We ran DFT (r2SCAN) on hexagonal W₃TaSe₆Te₂ (P6̄m2, no. 187) and found that its D(E) averaged from about 0.4 eV below to about 0.4 eV above E_F is 0.219 states/eV per atom.

We ran DFT-PBE on tetragonal Mg₂CdPI₂Cl (P4/mmm, no. 123) (under uniaxial strain of +2% in the [001] direction) and found that its D(E) averaged from about 0.2 eV below to about 0.2 eV above E_F is 0.100 states/eV per atom, its strain energy is 1.908 meV/atom and its uniaxial stress σ (positive in tension) is 1.189 GPa.

When rhombohedral Ru-Rh compound Ru₃Rh (R3̄m, no. 166) is calculated with DFT-PBE, the D(E) averaged from about 0.2 eV below to about 0.2 eV above E_F is 1.090 states/eV per atom, the average Fermi velocity is 5.481 10⁵ m/s, the direction-averaged Drude plasma frequency is 8.816 eV, the in-plane Drude plasma frequency is 9.352 eV, the Drude ħω_p (c-axis component) is 7.633 eV and the direction-averaged resistivity scaling figure of merit (ρ_0λ) is 4.216 10⁻¹⁶ Ω m².

We ran DFT (r2SCAN) on hexagonal Ni₄MgGe (nickel magnesium germanide) (P6̄m2, no. 187) (at 15 GPa) and found that its average volume per atom is 10.9 A^3/atom.

We ran DFT (LDA) on monoclinic W₂Mo₂Se₇Te (Cm, no. 8) and found that its theoretical lowest direct band-gap energy E_dir is 1.174 eV.

When SrTiO3 (Pm-3m) is measured, the volume is 11.85 Å³/atom (diffraction). We ran DFT-PBE on cubic SrTiO₃ (Pm3̄m, no. 221) and found that its average volume per atom is 12.2 A^3/atom.

We ran rigid-ion Morse (force field) on MgZn3O4 (R3m) (-3% uniaxial strain along [1-100], other dimensions held) and found that its strain energy is 7.207 meV/atom and its uniaxial stress σ (positive in tension) is -6.599 GPa.

When tetragonal BaCr₂Sb₂S (P4/mmm, no. 123) is calculated with DFT-PBE (remark: doubtful: it includes the strain energy of another functional's geometry), the formation enthalpy is -0.58 eV atom⁻¹.

When HfTiO4 (C2/m) (+1% biaxial strain in the (010) plane) is calculated with DFT-PBE, the average volume per atom is 13.3 A^3/atom.

When B2 TiZn is calculated with DFT-PBEsol (remark: doubtful), the bulk modulus K is 129 GPa.

We ran AM05 on tetragonal Hf-Ga compound HfGa₈ (I4/mmm, no. 139) and found that its D(E) averaged from about 0.2 eV below to about 0.2 eV above E_F is 0.510 states/eV per atom.

When tetragonal TaGeSi (I4mm, no. 107) (-0.75% isotropic strain within the (001) plane) is calculated with PET-OMAD-S (machine-learned potential), the strain energy is 1.563 meV/atom and the direction-averaged in-plane stress σ_ip (positive for tension) is -2.279 GPa.

When trigonal InGa₇Te₃Se₅ (P3m1, no. 156) (under +1.12% shear between [112̄0] and [0001]) is calculated with PBE0@PBE, the theoretical lowest direct band-gap energy E_dir is 1.448 eV.

We ran rev-vdW-DF2 on trigonal Sn₂Si₄C₅Ge (P3m1, no. 156) (-3% isotropic strain within the (0001) plane) and found that its a is 3.072 angstrom, its c-axis lattice parameter is 19.41 angstrom, its calculated density is 5.050 g/cm³, its average nearest-neighbor distance ⟨d_NN⟩ is 1.979 angstrom, its min. Si–1NN distance is 1.866 angstrom and its longest Si bond length in the first coordination shell is 1.892 angstrom.

We ran DFT-PBE on R-Nb2O5 (C2/m) (-2% biaxial strain in the (001) plane) (remark: doubtful: the pseudopotential, basis or grid may have caused an error) and found that its longest Nb bond length in the first coordination shell is 2.365 angstrom and its (001) out-of-plane strain is 1.909 %.

When orthorhombic MnSiN₂ (Pna2₁, no. 33) (under +4.5% shear between [100] and [001]) is calculated with DFT-PBE, the average nearest-neighbor distance ⟨d_NN⟩ is 1.835 angstrom, the min. Mn–1NN distance is 2.069 angstrom and the longest Mn bond length in the first coordination shell is 2.119 angstrom.

When Zr4InAlC2 (P-6m2) is calculated with DFT-PBEsol (remark: doubtful: it includes the strain energy of another functional's geometry), the formation enthalpy is -0.76 eV atom⁻¹.

When Cu2TlS2 (I4/mmm) is measured, the volume is 19.09 Å³/atom (diffraction). We ran DFT (r2SCAN) on tetragonal Cu₂TlS₂ (copper thallium sulfide) (I4/mmm, no. 139) and found that its average volume per atom is 19.2 A^3/atom.

When SrAg3AuSb2 (R3m) is calculated with DFT (LDA), the average volume per atom is 21.5 A^3/atom.

We ran MACE-MPA-0 (machine-learned potential) on trigonal ScCu₂GaO₄ (scandium copper gallium oxide) (P3̄m1, no. 164) (under uniaxial strain of +0.8% in the [0001] direction) and found that its strain energy is 0.701 meV/atom and its uniaxial stress σ (positive in tension) is 2.274 GPa.

We ran DFT-PBE on monoclinic SiGeO₄ (P2₁, no. 4) and found that its formation enthalpy is -2.19 eV atom⁻¹.

When trigonal Co-Rh-Pt compound Co₂RhPt (P3m1, no. 156) is calculated with optB88-vdW, the D(E) averaged from about 0.2 eV below to about 0.2 eV above E_F is 1.138 states/eV per atom, the spin polarization near E_F is -25.86 % and the maximum local spin moment is 1.882 Bohr magnetons.

We ran DFT-PBEsol on monoclinic Mg₂Zn₃O₅ (magnesium zinc oxide) (Cm, no. 8) and found that its hole effective mass (harmonic mean over directions) is 0.768 m0.

When Nb3W3Co6Ni (Cm) is calculated with DFT-PBEsol, the formation enthalpy is -0.17 eV atom⁻¹.